{"formula": "KAg2SbSe4", "sg": "I-42m, #121", "case": "+1% biaxial strain in the (100) plane", "xc": "r²SCAN-L", "average volume per atom [Å^3/atom]": 29.2}
{"formula": "LaMgPd2Zn", "sg": "I-4m2, #119", "xc": "PBEsol", "average volume per atom [Å^3/atom]": 19.7}
{"formula": "AgC2N3 (silver(I) dicyanamide)", "sg": "Pnma, #62", "case": "-3% uniaxial strain along [001]", "xc": "PET-MAD-S 1.6 (machine-learned potential)", "average volume per atom [Å^3/atom]": 14.4, "measured": "unstrained AgC2N3 (Pnma): volume = 14.53 Å³/atom (diffraction)"}
{"formula": "KRbGa2Te4", "sg": "I422, #97", "xc": "HSE06", "average volume per atom [Å^3/atom]": 34.1}